First-principles data

Calculations on ordered Zn$_{0.375}$Hg$_{0.625}$Se$_{0.5}$Te$_{0.5}$ (P3m1) (Cm order with 50% unlike pairs) with PET-MAD-S 1.6 (machine-learned potential) yield a minimum optical phonon frequency ω$_{min}$ at the Γ point (imaginary modes negative) of 13.33 1/cm.
With MACE-MPA-0 (machine-learned potential), we obtain for Ir$_{4}$Co (R$\bar{3}$m) a modulus of rigidity (Hill average) of 191.6 GPa, an E$_{VRH}$ of 488.1 GPa, a second-order elastic constant C$_{11}$ of 679.3 GPa, a second-order elastic constant C$_{12}$ of 254.5 GPa, a second-order elastic constant C$_{13}$ of 198.2 GPa and a second-order elastic constant C$_{33}$ of 594.1 GPa.
Calculations on Co$_{4}$Ni$_{3}$ (Cm) with DFT (PBEsol) yield a mean distance d$_{avg}$ of the 12 nearest atoms from the Co site of 2.445 Å.
Calculations on NbPt$_{7}$ (Fm$\bar{3}$m) with r2SCAN meta-GGA yield a density of states within about 0.2 eV of the Fermi energy of 0.947 states/eV per atom.
With DFT (PBEsol), we obtain for MgIrRuCoC (Pmmm) an enthalpy of formation of -0.04 eV per atom.
With HSE06 hybrid DFT, we obtain for BaTa$_{2}$S$_{6}$ (C2/m) (+1% biaxial strain in the (100) plane) a distance from tantalum to the furthest atom in its first coordination sphere of 2.679 Å and a strain component in the direction normal to (100) of -0.697 %.
With DFT (PBEsol), we obtain for Pb2ZrTiN4 (P4mm) (remark: doubtful: the gap is so narrow that the bands may be inverted) a harmonic mean of the directional hole effective masses of 0.274 m_e.
With WC, we obtain for CuAu-type NbIr an atomic volume of 15.6 Å³/atom. When NbIr (P4/mmm) is measured, the volume is 15.68 Å³/atom (diffraction).
Calculations on Sn3Si4C2Ge5 (R3m) with PET-OMAD-S (machine-learned potential) yield a modulus of rigidity (Hill average) of 34.25 GPa, an E$_{VRH}$ of 89.41 GPa, a second-order elastic constant C$_{11}$ of 114.2 GPa, a second-order elastic constant C$_{12}$ of 52.28 GPa, a second-order elastic constant C$_{13}$ of 49.86 GPa and a second-order elastic constant C$_{33}$ of 163.6 GPa.
Calculations on C$_{8}$H$_{20}$AuF$_{6}$N$_{4}$P (C2/m) (at 3 GPa) with r2SCAN+D3(BJ) yield a calculated smallest direct gap of 3.800 eV.
Calculations on Ca2MgPd4Ga3 (P-4m2) with HSE06 hybrid DFT yield a calculated band-gap energy of 0.00 eV.
With r2SCAN meta-GGA, we obtain for Li2Lu2Pd2SnSi (R3m) a second-order elastic constant C$_{13}$ of 50.95 GPa, a second-order elastic constant C$_{33}$ of 202.5 GPa, a second-order elastic constant C$_{44}$ of 39.28 GPa, a ν$_{H}$ of 0.291, a v$_{L}$ (polycrystal) of 4.325 km/s and a polycrystalline transverse sound velocity of 2.346 km/s.
Calculations on Sc$_{3}$IrRhGa (I4/mmm) with GAM yield a density of states within about 0.4 eV of the Fermi energy of 0.492 states/eV per atom.
With HSE06+D3(BJ), we obtain for ordered Hf$_{0.25}$Ti$_{0.25}$Zr$_{0.5}$Se$_{2}$ (C2) a calculated band-gap energy of 0.74 eV.
Calculations on Ti$_{3}$Pt$_{4}$ (I4/mmm) with PET-OMat-S (machine-learned potential) yield an atomic volume of 16.1 Å³/atom.
With HSE06 hybrid DFT, we obtain for Ta$_{7}$Ru (Im$\bar{3}$m) a minimum optical phonon frequency ω$_{min}$ at the Γ point (imaginary modes negative) of 76.29 1/cm.
With HLE16, we obtain for C$_{5}$H$_{5}$ClIP (P2$_{1}$/m) (remark: doubtful) a harmonic mean of the directional hole effective masses of 2.828 m_e.
With GW (G0W0 from HSE06), we obtain for Cs2Li2HfS4 (C222) a calculated smallest direct gap of 5.668 eV.
With GFN1-xTB (tight binding), we obtain for SnGe$_{11}$ (C222) (-0.5% biaxial strain in the (010) plane) a density of states within about 0.4 eV of the Fermi energy of 0.065 states/eV per atom, an elastic strain energy of 0.427 meV atom⁻¹ and a half-trace of the in-plane stress tensor (compression negative) of -0.540 GPa.
With DFT (PBEsol), we obtain for MgZr3Ir2NiZn2 (Amm2) (remark: without LO-TO splitting) a highest-frequency Γ mode without LO–TO splitting of 305 1/cm.
With PET-OMat-S (machine-learned potential), we obtain for CoRuCu$_{10}$ (Cm) (Imm2 order) an atomic volume of 12.0 Å³/atom.
With DFT-LDA, we obtain for MnFe$_{2}$PtNi$_{2}$ (C2/m) (remark: doubtful: it includes the strain energy of another functional's geometry) an enthalpy of formation of 0.02 eV per atom.
With r2SCAN+rVV10, we obtain for GePb$_{8}$C$_{3}$ (P3m1) (-0.5% biaxial strain in the (0001) plane) a density of states within about 0.4 eV of the Fermi energy of 0.413 states/eV per atom, an elastic strain energy of 0.621 meV atom⁻¹ and a half-trace of the in-plane stress tensor (compression negative) of -0.510 GPa.
With DFT (PBEsol), we obtain for Ba$_{2}$IrAuCd$_{4}$ (Amm2) a volumetric mass density of 9.108 g cm⁻³, an average distance from each atom to its closest neighbor of 2.884 Å, an a of 8.189 Å, a unit-cell parameter b of 4.509 Å, a unit-cell parameter c of 11.00 Å and a mean distance d$_{avg}$ of the 6 nearest atoms from the Au site of 2.902 Å.
Calculations on ordered Ba$_{0.5}$Sr$_{0.5}$ZrO$_{3}$ (Imm2) (-2% uniaxial strain along [100]) with r2SCAN meta-GGA yield an atomic volume of 14.3 Å³/atom.
Calculations on MnNbSe$_{3}$ (P2$_{1}$/m) (on the lattice of MnVSe3) with HSE06 hybrid DFT yield a largest atomic spin magnetic moment of 3.996 Bohr magnetons.
Calculations on In2TeSe (P-6m2) with BLYP+D3(BJ) yield an enthalpy of formation of -0.41 eV per atom.
With LAK, we obtain for ordered PbZnSe$_{0.5}$Te$_{1.5}$ (P$\bar{4}$m2) a harmonic mean of the directional hole effective masses of 0.459 m_e.
With SevenNet-0+D3(BJ) (machine-learned potential), we obtain for CdHfF$_{6}$ (P4/mmm) (-1.5% biaxial strain in the (001) plane) an atomic volume of 20.3 Å³/atom.
With r2SCAN+rVV10, we obtain for NiPS$_{3}$ (C2/m) (+3% uniaxial strain along [100]) an average electron effective mass of 1.79 m_e.
With DFT-LDA, we obtain for SbSeBr (P6$_{3}$mc) a calculated band-gap energy of 0.86 eV. When SbSeBr (Pnma) is measured, the band gap is 1.92 eV (single crystal, photoconductivity spectrum).
Calculations on ordered Cs$_{0.5}$K$_{0.5}$TiO$_{6}$I (C2) with DSH yield a calculated smallest direct gap of 5.725 eV.